DFT results

Q: What does DFT (LDA) give for the neutral point defect Si(Pd) in PtPdSi2 (platinum palladium silicide) (Pmc21) (biaxially strained by -2% in the (001) plane (ordered-cell indices), supercell of 32 atoms)?
A: The DOS within ~0.4 eV of EF is 0.305 states/eV per atom.

Task: estimate the revPBE result for HfZr2TiN4 (hafnium zirconium titanium nitride) (R3m) (remark: doubtful: it includes the strain energy of another functional's geometry).
Answer: formation energy per atom -1.8 eV atom⁻¹

Q: What does HSEsol give for Ga5P2As3 (R3m)?
A: The theoretical minimum direct band gap is 1.714 eV.
Experiment gives GaAs0.6P0.4 (alloy, F-43m) a band gap of 1.91 eV (300 K).

Q: What does DFT (LDA) give for the neutral point defect V(Cu) in CuGeAs (F-43m) (24-atom supercell)?
A: The DOS within ~0.4 eV of EF is 0.309 states/eV per atom.

Q: What does vdW-DF-C09 give for the (11-20) surface of HfZrN2 (P-6m2) (9.4 Å film)?
A: The DOS within ~0.2 eV of EF is 0.497 states/eV per atom.

Task: estimate the DFT (PBEsol) result for a (110)-oriented surface of TiWCr2C2 (titanium tungsten chromium carbide) (P4mm) (t_film = 6.4 Å) (remark: doubtful).
Answer: work function Φ 4.5 eV

Q: What does DFT (r2SCAN) give for NaLuS2 (R-3m)?
A: The theoretical largest Eg near the Fermi energy is 2.675 eV and the theoretical E_gap (HOMO-LUMO) is 2.675 eV.

Task: estimate the HSE06@PBE result for the neutral point defect Al(Ga) in Al3GaP2As2 (P1) (32-atom supercell).
Answer: theoretical largest Eg near the Fermi energy 2.111 eV and theoretical E_gap (HOMO-LUMO) 2.111 eV

Q: What does DFT (r2SCAN) give for a (110) surface slab of Ca-Au-Cd compound CaAu2Cd (thickness ~7 Å, Mg replacing the outermost Ca atoms) (remark: doubtful)?
A: The DOS within ~0.2 eV of EF is 0.341 states/eV per atom.

Task: estimate the PW91 result for a (001)-oriented surface of brezinaite (Cr3S4) (C2/m) (t_film = 16.2 Å).
Answer: E_surf 1.4 J m-2

Task: estimate the SevenNet-0 (machine-learned potential) result for Ni2GeSi (Pmn21).
Answer: cell volume per atom 13 A^3/atom

Q: What does DFT (PBE) give for Ca2BaNSb (P4/mmm)?
A: The density ρ is 4.336 g/cc, the mean nearest-neighbour distance is 2.745 Å, the mean nearest-neighbour (NN) distance of calcium for a coordination number of 2 is 2.493 Å and the mean nearest-neighbour (NN) distance of barium for a coordination number of 2 is 2.721 Å.

Q: What does RPBE give for a Cu3Au-type Pt3Zn(111) slab (t_film = 6.8 Å)?
A: The work function Φ is 5.0 eV.

Task: estimate the hybrid DFT (HSE06) result for the (010) surface of PbTe (P63/mmc) (11.6 Å film).
Answer: theoretical E_gap 0.8 eV
Measurements on bulk PbTe (phase not stated) find a band gap of 0.29 eV (300 K, thermal band gap).

Q: What does DFT (LDA) give for a 2D sheet of In3TeSeS (Cm) (1L nanosheet)?
A: The theoretical E_gap is 1.4 eV.

Task: estimate the HSE06@PBE result for a sheet of InGaS2 (P63mc) (3 layers).
Answer: theoretical minimum direct band gap 1.913 eV

Task: estimate the SevenNet-l3i5 (machine-learned potential) result for the Mn-Ni-Co-Pd compound MnNiCo2Pd12 (I4/mmm).
Answer: compression modulus 158 GPa

Task: estimate the SCAN result for the point defect Se(C) in NbTaCN (P3m1) (1 out of 9) (remark: doubtful: it includes the strain energy of another functional's geometry).
Answer: energy of substitution 4.2 eV

Task: estimate the r²SCAN+D3(BJ) result for a 2D sheet of 2H-PbI2 (3 layers thick).
Answer: conduction-band effective mass 0.27 m_0

Task: estimate the DFT (LDA) result for a 2D sheet of ordered InSe0.5S0.5 (P3m1) (2 layers thick).
Answer: conduction-band effective mass 0.17 m_0

Q: What does SevenNet-l3i5+D3(BJ) (machine-learned potential) give for MgZnSe2 (R3m)?
A: The minimum optical phonon frequency ω_min at the Γ point (imaginary modes negative) is 42.12 cm-1.

Task: estimate the DFT (r2SCAN) result for a rhombohedral Al4C3(11-20) slab (R-3m) (t_film = 8.4 Å).
Answer: VBM depth below vacuum 4.9 eV

Q: What does DFT (PBEsol) give for the (0001) surface of C40 NbSi2 (P6222) (4.4 Å film)?
A: The DOS within ~0.2 eV of EF is 0.561 states/eV per atom.

Task: estimate the DFT (PBE) result for ordered Ge1.5Si1.5N4 (Cc) (remark: doubtful).
Answer: formation energy per atom -0.5 eV atom⁻¹

Task: estimate the DFT (PBE) result for the point defect S(N) (next to 3 Mo and 3 Ti) in TiMo3N4 (titanium molybdenum nitride) (P-3m1) (25% S-doped).
Answer: DOS within ~0.4 eV of EF 0.503 states/eV per atom

Q: What does DFT (PBEsol) give for SnZrSiGeO8 (Pmmm)?
A: The formation energy per atom is -2.3 eV atom⁻¹.

Q: What does revTPSS give for a zinc-blende Si0.5Ge0.5(110) slab (slab thickness 4.0 Å, H-passivated)?
A: The VBM depth below vacuum is 5.1 eV.

Task: estimate the DFT (r2SCAN) result for the point defect Mn(Cr) in Mo3CrN4 (molybdenum chromium nitride) (P-6m2) (1 out of 4) (remark: doubtful).
Answer: energy of substitution 0.0 eV

Q: What does DFT (PBEsol) give for the Mn-Fe-Ni compound MnFeNi (I4mm) (remark: doubtful)?
A: The cell volume per atom is 10 A^3/atom.

Task: estimate the DFT (PBEsol) result for a (110)-oriented surface of Co-Pd-Ni compound CoPd2Ni (Pmmm) (t_film = 8.5 Å).
Answer: mean nearest-neighbour distance 2.497 Å, slab thickness d between the centres of the outermost atoms 6.526 Å and smallest interatomic separation 2.392 Å

Task: estimate the DFT (r2SCAN) result for a (11-20)-oriented surface of SrZn2Sb2 (strontium zinc antimonide) (P-3m1) (t_film = 6.7 Å) (remark: doubtful: it includes the strain energy of another functional's geometry).
Answer: E_surf 0.5 J m-2

Task: estimate the rev-vdW-DF2 result for a (110)-oriented surface of TiNbSi4 (titanium niobium silicide) (F222) (t_film = 4.2 Å).
Answer: work function Φ 4.4 eV